delafossite AlCuO2 in R-3m; GGA-PBE; static dielectric constant 9.7 [observed: static permittivity = 5.5 (single crystal, along c, polarized infrared reflectance)]
rhombohedral K2MgC2O6 in R-3m; optB88-vdW; isotropic shear modulus 27.0 GPa; isotropic Young's modulus 71.1 GPa; isotropic Poisson's ratio 0.317; elastic constant C11 177 GPa; elastic constant C12 55.8 GPa; elastic constant C13 32.2 GPa
face-centered cubic Sr; r2SCAN+rVV10; magnetic moment 0.19 μB/atom
monoclinic EuKPSe4 in P21/m; B3LYP; magnetic moment 1.00 μB/atom
YPtSb in F-43m; GGA-PBE; volume 24.2 Å³/atom [observed: volume = 23.05 Å³/atom (diffraction)]
Ba3InS4Cl in I4/mcm; r2SCAN+rVV10; volume 27.9 Å³/atom [observed: volume = 27.93 Å³/atom (296 K, diffraction)]
B2 AlNi; r2SCAN+D3; volume 11.6 Å³/atom [observed: volume = 11.96 Å³/atom (diffraction)]
monoclinic Hg2SO4 in P2/c; PET-MAD (a learned potential that was trained on r2SCAN), at its own relaxed structure and not DFT's; formation energy -1.05 eV/atom [observed: formation enthalpy = -176.5 kcal/mol (291 K)]
gamma′-Ni3Al in Pm-3m; HSE; magnetic moment 0.31 μB/atom [observed: saturation moment per atom = 0.0563 μB (magnetization measurement)]
tetragonal CdSr2Ge2OS6 in P-421m; vdW-DF3-opt2; lattice constant a 9.622 Å; lattice constant c 6.188 Å [observed: a = 9.592 Å (tetragonal)]
hexagonal Laves phase Fe2Nb; PBE0; formation energy 0.02 eV/atom [observed: formation enthalpy = -14.7 kcal/mol (298 K)]
monoclinic GaTe in C2/m; r2SCAN, corrected for spin-orbit coupling; formation energy -0.44 eV/atom [observed: formation enthalpy = -78.8 kJ/mol (298 K, calorimetry)]
cubic TiH2; optB86b-vdW; formation energy -0.53 eV/atom [observed: formation enthalpy = -130.3 kJ/mol (reaction calorimetry with H2 gas at 323 K)]
alpha′-Ga2S3 in Cc; HSE06+D3 (remark: without LO-TO splitting); highest zone-center phonon 417 cm-1 [observed: highest zone-centre phonon = 407 cm⁻¹ (powder, Raman scattering)]
orthorhombic Be2BO4H in Pbca; LDA; formation energy -2.66 eV/atom
rhombohedral NiCO3 in R-3c; GGA-PBEsol; lattice constant a 4.574 Å; lattice constant c 14.508 Å [observed: a = 4.598, c = 14.723 Å (calcite type, 299 K, X-ray diffraction)]
rhombohedral Bi2Te3 in R-3m; PET-OMat (a learned potential that was trained on PBE), at its own relaxed structure and not DFT's; volume 37.1 Å³/atom [observed: volume = 33.87 Å³/atom (diffraction)]
HgCr2S4 in Fd-3m; HSE (remark: the highest polar mode's); TO phonon at Γ 368 cm⁻¹
cubic SrGeO3 in Pm-3m; GGA-PBEsol; volume 11.0 Å³/atom [observed: SrGeO3 (C2/c): volume = 15.91 Å³/atom (293 K, diffraction)]
rock-salt EuTe in Fm-3m; HSE06+D3 (remark: without LO-TO splitting); highest zone-center phonon 117 cm-1 [observed: EuTe (Fm-3m): highest zone-centre phonon = 110 cm⁻¹ (at 5 K, by far-infrared transmission, on a film)]
hexagonal Au2Nb in P6/mmm; HSE06+D3; volume 16.3 Å³/atom [observed: volume = 16.69 Å³/atom (diffraction)]
orthorhombic KInTe2O6 in Pnma, at the r2SCAN geometry; an optimally tuned hybrid with spin-orbit coupling; calculated least direct gap 4.91 eV
rock-salt KCl; r2SCAN+D3; volume 30.4 Å³/atom [observed: volume = 31.08 Å³/atom (298 K, diffraction)]
Li2B4O7 in I41cd; MACE-MPA-0 (a learned potential that was trained on PBE), at its own relaxed structure and not DFT's; volume 9.7 Å³/atom [observed: volume = 8.89 Å³/atom (diffraction)]
tetragonal Nd10OSe14 in I41/acd; BEEF-vdW; volume 26.3 Å³/atom [observed: volume = 25.10 Å³/atom (293 K, diffraction)]
orthorhombic SnCaO3 in Pnma; RPBE; volume 13.2 Å³/atom [observed: volume = 12.42 Å³/atom (diffraction)]
monoclinic Cu2GeS3 in Cc; SCAN; bulk modulus 84 GPa
monoclinic GeP in C2/m; vdW-DF-cx; calculated band gap 0.31 eV [observed: band gap = 0.9 eV]
α-VNaO3 in C2/c; r2SCAN+D4; formation energy -2.53 eV/atom [observed: formation enthalpy = -1150 kJ/mol]
perovskite ScGdO3, at the r2SCAN geometry; r2SCAN+U, with Gd³⁺ and U = 5 eV; calculated band gap 4.93 eV
C15 Co2Hf in Fd-3m; revPBE+D3; spin moment of Hf 0.10 μB; spin moment of Co 0.60 μB
KAsSe2 in Cc; r2SCAN0; calculated least direct gap 3.31 eV